SnSi4C (Imm2), at 12 GPa by r2SCAN (remark: without LO-TO splitting) => top optical phonon 621 cm-1
Pb6S5Te (C2/m) by AM05 => volume 27.2 Å³/atom
AuI (F-43m) by r2SCAN => volume 33.7 Å³/atom; vs experimental value: AuI (P42/ncm): volume = 32.48 Å³/atom (diffraction)
Pt4Cu (I4/m), +0.8% biaxial strain in the (001) plane by PBEsol => density of states within about 0.2 eV of the Fermi level 1.249 states/eV per atom, energy relative to the unstrained cell 1.101 meV/atom, mean in-plane stress, positive in tension 1.461 GPa
CaPt2P4 (I4/mmm) by PBEsol (remark: doubtful: the cell is unstable against strain in DFT) => elastic constant C11 211.9 GPa, elastic constant C12 69.07 GPa, elastic constant C13 92.79 GPa, elastic constant C33 176.2 GPa, elastic constant C44 -13.81 GPa
1T-VSe2 by BEEF-vdW => net moment 0.29 μB/atom
Al3Ga2PSb4 (R3m), +3% shear strain between [0001] and [11-20] by r2SCAN (remark: without LO-TO splitting) => top optical phonon 419 cm-1
Ga2Fe (Fm-3m) by r2SCAN (remark: not the ground state; doubtful) => density of states within about 0.4 eV of the Fermi level 0.956 states/eV per atom, shear modulus (Hill average) 45.18 GPa, Young's modulus (Hill average) 121.3 GPa, highest zone-centre vibration of the computed cell 264.9 cm⁻¹, Poisson's ratio (Hill average) 0.342, longitudinal speed of sound in a polycrystal 5.089 km/s
SrNaP (F-43m) by rMGGAC (remark: doubtful) => hole mass (harmonic mean over directions) 1.486 m_e
RbCaAuS2 (Cmme) by RS-DDH => calculated band gap 4.05 eV
InZnPt2Sr (I-4m2) by PBEsol => bulk modulus 96 GPa
Cu2BaO2 (I41/amd), at 9 GPa by r2SCAN => volume 14.9 Å³/atom; vs experimental value: Cu2BaO2 (I41/amd) at ambient pressure: volume = 16.48 Å³/atom (diffraction)